Simulation summary

At the GGA-PBEsol level, alpha-zirconium (3 GPa) shows a lattice constant a of 3.149 Å, a c lattice constant of 5.084 Å, a density ρ of 6.938 g/cm3, a mean distance to the closest neighbouring atom of 3.125 Å, a shortest Zr–neighbor distance in the first coordination shell of 3.125 Å and a maximum first-shell Zr–neighbour separation r_max of 3.149 Å. In the lab, Zr (hcp, P63/mmc) at ambient pressure shows a density of 6506 kg/m³, or 6.506 g/cm³. In the lab, Zr (α, P63/mmc) at ambient pressure shows a = 3.23, c = 5.14 Å. According to PET-OMAD-S (machine-learned potential), LuBS₃ (space group R3̄c, no. 167) has a cell volume per atom of 20.6 Å³/atom. According to GGA-PBE, NiAs-type PtSn (space group P6₃/mmc, no. 194) ((0001)-plane biaxial strain: -2.4%) has a cell volume per atom of 20.6 Å³/atom. Experiment gives unstrained PtSn (P63/mmc) a volume of 19.78 Å³/atom (diffraction). At the r²SCAN level, calcium dicarbide (space group I4/mmm, no. 139) ((100)-plane biaxial strain: +2.4%) shows a strain energy Es of 9.203 meV atom⁻¹ and a mean in-plane stress σ∥ (positive = tensile) of 3.768 GPa. According to HSEsol, orthorhombic silicon(IV) sulfide has a calculated bandgap of 3.63 eV. According to GGA-PBE, Hf₂TiC₃ (space group P3̄m1, no. 164) has a formation energy per atom of -0.93 eV per atom. According to revPBE+D3(BJ), NaCl-type strontium monoxide has a calculated bandgap of 3.46 eV. As measured, SrO (Fm-3m) has a band gap of 6.0 eV. At the GGA-PBEsol level, CaF2-type cobalt disilicide (uniaxial strain ∥ [110]: -1%) shows a calculated bandgap of 0.00 eV. At the PET-OMAD-S (machine-learned potential) level, GaAlSb₂ (space group R3m, no. 160) shows a formation energy per atom of -0.12 eV per atom. According to GGA-PBEsol, Li₂CuSn (space group F4̄3m, no. 216) has an electronic density of states near the Fermi level (within about 0.2 eV) of 0.254 states/eV per atom, a mean Fermi velocity ⟨vF⟩ of 10.06 10⁵ m/s, a Voigt–Reuss–Hill shear modulus of 37.12 GPa, a VRH-averaged elastic modulus E of 92.09 GPa, an elastic stiffness constant C11 of 83.41 GPa and an elastic stiffness constant C12 of 47.02 GPa. At the PBE+D3 level, cubic boron monoarsenide (space group F4̄3m, no. 216) (uniaxial strain ∥ [111]: +2.4%) shows a calculated bandgap of 1.18 eV. When unstrained BAs (F-43m) is measured, the band gap is 1.8 eV (approximate value). At the GGA-PBE level, SnSi3 (space group P-4m2) (+0.75% biaxial strain in the (001) plane) shows a cell volume per atom of 24.1 Å³/atom. At the HSE06@PBE level, indium monobromide (space group Cmcm, no. 63) shows a calculated bandgap of 1.10 eV. When it is measured, the band gap is 2.13 eV (an indirect exciton gap, at 2 K, by wavelength-modulated absorption, on a single crystal). According to GGA-PBEsol, wurtzite ZnS (space group P63mc) (+0.75% biaxial strain in the (0001) plane) (remark: without LO-TO splitting) has an ω_max(Γ) of 336 cm^-1. As measured, unstrained ZnS (F-43m) has a highest zone-centre phonon of 277 cm⁻¹ (Raman scattering at room temperature). At the GGA-PBEsol level, Mg6Sb3As (space group Cm) shows a density ρ of 3.948 g/cm3, a mean distance to the closest neighbouring atom of 2.779 Å, a lattice constant a of 16.02 Å, a b-axis lattice constant of 4.516 Å, a c lattice constant of 7.727 Å and a conventional-cell β of 118.1 deg. According to revPBE, SrS (space group Fm-3m) (on the lattice of CaS) has a hole effective mass mh* harmonically averaged over directions of 0.495 mₑ. At the GGA-PBEsol level, RhAgCu₂ (space group P4/mmm, no. 123) (fixed NiAgCu₂ cell) (remark: without LO-TO splitting) shows an ω_max(Γ) of 281 cm^-1. At the GGA-PBEsol level, ThCr2Si2-type YIr₂Si₂ shows a basal-plane ρe-ph at room temperature of 24.99 micro-ohm cm, a c-axis ρe-ph at room temperature of 11.12 micro-ohm cm, a λe-ph of 0.318 and an electron MFP at room temperature of 10.28 nm. At the GGA-PBEsol level, Ga₂AlAs₃ (space group I4̄m2, no. 119) shows a density ρ of 4.755 g/cm3, a mean distance to the closest neighbouring atom of 2.454 Å, a lattice constant a of 4.014 Å, a c lattice constant of 16.96 Å and a ⟨d⟩ from the As site to its 4 NNs of 2.455 Å. According to LDA, zinc silicon nitride (space group R3̄m, no. 166) has a hole effective mass mh* harmonically averaged over directions of 0.672 mₑ. At the revPBE level, HfNbC₂ (space group P4/mmm, no. 123) shows a formation energy per atom of -0.79 eV per atom. According to r²SCAN, TiTaRe₂ (space group P4mm, no. 99) has a calculated bandgap of 0.00 eV. At the GGA-PBEsol level, B2 nickel monoaluminide (space group Pm3̄m, no. 221) shows a calculated bandgap of 0.00 eV. In the lab, it shows a band gap of 0 eV (CsCl structure, metallic, no gap). According to GGA-PBEsol, AlB2-type vanadium diboride (space group P6/mmm, no. 191) (strained +2.25% in shear between [0001] and [112̄0]) has a calculated bandgap of 0.00 eV. When unstrained VB2 (P6/mmm) is measured, the band gap is 0 eV (a metal, no gap). According to GGA-PBEsol, TiMoN2 (space group Imm2) (-2.4% biaxial strain in the (001) plane) has a S-wave velocity of the polycrystalline material of 6.010 km s⁻¹ and a θD from the mean sound velocity of 943.1 K. At the GGA-PBEsol level, IrO2 (space group P42/mnm) (+0.8% biaxial strain in the (001) plane) shows a cell volume per atom of 10.6 Å³/atom. When unstrained IrO2 (P42/mnm) is measured, the volume is 10.68 Å³/atom (diffraction). At the LDA level, ruthenium monoaluminide (space group P2₁3, no. 198) (fixed PtAl cell) shows an electronic density of states near the Fermi level (within about 0.2 eV) of 0.820 states/eV per atom. At the r²SCAN level, NbTaMo2 (space group Fm-3m) shows an electronic density of states near the Fermi level (within about 0.2 eV) of 0.580 states/eV per atom, a direction-averaged Drude plasma frequency of 8.093 eV and a directionally averaged resistivity–mean free path product of 6.778 10⁻¹⁶ Ω m². According to GGA-PBEsol, Pb₃CdS₄ (space group R3̄m, no. 166) has a hole effective mass mh* harmonically averaged over directions of 0.286 mₑ, a Voigt–Reuss–Hill shear modulus of 26.76 GPa, a VRH-averaged elastic modulus E of 70.68 GPa, an elastic stiffness constant C11 of 96.77 GPa and an elastic stiffness constant C12 of 49.28 GPa. At the GW (G₀W₀@PBE) level, B1 sodium bromide (6 GPa) shows a calculated bandgap of 7.23 eV. In the lab, NaBr (NaCl structure, Fm-3m) at ambient pressure shows a band gap of 7.5 eV (approximate value). According to LDA, VFe₂In (space group Fm3̄m, no. 225) has a calculated bandgap of 0.00 eV. According to GGA-PBEsol, NbRuAgAl (space group I4̄m2, no. 119) has a lowest optical phonon frequency at Γ (imaginary shown as negative) of 112.2 cm^-1.